Computed values

## rhombohedral intermetallic Sr$_{2}$PtLi (R3m)
optB86b-vdW results
remark: doubtful: it includes the strain energy of another functional's geometry
energy of formation: -0.49 eV per atom

## rhombohedral francium potassium gold antimonide FrK$_{2}$Au$_{3}$Sb$_{2}$ (R-3m)
HSE results
calculated band gap: 1.44 eV

## rhombohedral intermetallic PuCo$_{3}$ (R-3m), +1.5% biaxial strain in the (0001) plane, other dimensions held
DFT-LDA results
remark: doubtful
net moment: 0.42 μB per atom

## hexagonal intermetallic URhAl (P-62m), +1.5% uniaxial strain along [0001]
optB88-vdW results
density of states within about 0.2 eV of the Fermi level: 1.578 states/eV per atom
spin polarisation near the Fermi level: 48.73 %
largest spin moment on one atom: 1.809 μB
experiment: unstrained URhAl (ZrNiAl type, P-62m): ordered moment = 0.94 μB (for U, polarized neutron diffraction)

## GdCoSn2 (Cmmm)
MACE-MPA-0 (machine-learned potential) results
volume: 22.3 Å³ per atom

## cubic GeMo$_{2}$SiV$_{12}$ (Fm-3)
vdW-DF2 results
density of states within about 0.4 eV of the Fermi level: 1.093 states/eV per atom

## tetragonal strontium aluminum oxide Sr$_{2}$Al$_{2}$O$_{5}$ (P4/mmm)
GGA-PBEsol results
energy of formation: -3.01 eV per atom

## triclinic C$_{10}$H$_{8}$BCl$_{2}$N$_{2}$ (P-1)
HSE06+D3 results
lattice constant a: 6.992 Å
lattice constant b: 8.684 Å
lattice constant c: 9.330 Å
density: 1.538 g/cm³
mean distance to the nearest neighbour: 1.218 Å
shortest distance from N to its first shell of neighbours: 1.348 Å
experiment: a = 6.899, b = 8.749, c = 9.278 Å (100 K, X-ray diffraction, on the paper's own axes)